Computed values

| compound | space group | method | cell volume per atom [Å3/atom] | expt. |
|---|---|---|---|---|
| monoclinic Rb3Th2NpN6 | C2/m | r2SCAN | 19.3 | - |
| tetragonal Sr2Pt4In3Bi | P-4m2 | r2SCAN | 24.0 | - |
| monoclinic KCeBr4 | C2/m | r²SCAN+rVV10 | 36.6 | - |
| orthorhombic CuMnPu2O8 | Cmmm | r²SCAN+U | 12.0 | - |
| orthorhombic Sr2CoPdO5 | Cmc21 | r²SCAN+U | 13.0 | - |
| rhombohedral KPdSb2 | R3m | r²SCAN+rVV10 | 28.6 | - |
| tetragonal VPd | P4/mmm | r2SCAN | 14.5 | - |
| cubic SrMg | Pm-3m | r2SCAN | 37.0 | - |
| Ba5MnN5 | C2/m | r2SCAN | 24.6 | - |
| monoclinic BiTeO4 | C2/c | r2SCAN | 14.5 | - |
| tetragonal Mn2VAl | P4/mmm | r2SCAN | 14.0 | - |
| C22H17N | C2 | r²SCAN+rVV10 | 9.3 | volume 9.67 Å³/atom (133 K, diffraction) |
| rhombohedral YHf2Co9 | R-3m | r2SCAN | 13.6 | - |
| rhombohedral CaPdF6 | R-3m | r2SCAN | 12.2 | CaPdF6 (R-3): volume 14.18 Å³/atom (diffraction) |
| monoclinic Co3RhIr2 | P21/m | r2SCAN | 12.8 | - |
| monoclinic CdReO4Cl | C2/m | r2SCAN | 20.6 | - |